RhPt2Bi4, (001) film, about 12 Å thick (on the ordered crystal's own axes), with Sb for the outermost Bi by r2SCAN => calculated band gap 0.0 eV
wurtz-stannite HgCu2SiS4, point defect Mo_{Hg}, 1 of 4 replaced by HSE06 => calculated widest gap near the Fermi level 0.832 eV, calculated gap between filled and empty levels 0.832 eV, net spin moment of the cell 2 μB, largest spin moment on one atom 1.345 μB
rhombohedral NiPt2Si4 [R-3m, #166], (10-11)-oriented surface, 9.7 Å thick by r2SCAN+rVV10 => work function 4.9 eV
rhombohedral AuPd3Mg4 [R-3m, #166], (11-20)-oriented surface, 11.2 Å thick by GAM => density of states within about 0.2 eV of the Fermi level 0.384 states/eV per atom
cubic Tl2PdCl6 [Fm-3m, #225] by r2SCAN => volume 26 Å³/atom
hexagonal Al5W [P6322, #182], point defect Y_{W}, 1 of 8 replaced by HISS => density of states within about 0.4 eV of the Fermi level 0.175 states/eV per atom
tetragonal Al6Ga4TiHf [I-42m, #121] by PET-OMAD-S (machine-learned potential) => highest zone-centre vibration of the computed cell 339.4 cm⁻¹
monoclinic SnGe2SiTe4S4 [P2, #3] by MACE-MPA-0+D3(BJ) (machine-learned potential) => energy of formation -0.2 eV/atom
monoclinic VP2O7 [P21, #4] by SOGGA => largest spin moment on one atom 0.989 μB
Mg3TiRh4 [P4/mmm], Pd substituting for Rh, 1 in 16 by MACE-MPA-0 (machine-learned potential) => substitution energy -0.2 eV
tetragonal Co2SrC2 [I4/mmm, #139], point defect Ni_{Co}, 1 of 10 replaced by PET-OMat-S (machine-learned potential) => substitution energy 0.6 eV
cubic RuV3 [Fm-3m, #225], (110)-oriented surface, 10.4 Å thick by HISS => density of states within about 0.2 eV of the Fermi level 0.610 states/eV per atom
tetragonal Cd2ZnMgLi4As4 [I-42m, #121] by r2SCAN => energy of formation -0.7 eV/atom
SrCaCdP2 [Cmc21] by PET-OMat-S (machine-learned potential) => bulk modulus 45 GPa
1T-NbSe2 by BEEF-vdW => volume 23 Å³/atom; vs experimental value: NbSe2 (P-6m2): volume 22.24 Å³/atom (diffraction)
monoclinic In3Ag2 [C2/m, #12] by MACE-MPA-0 (machine-learned potential) => energy of formation 0.0 eV/atom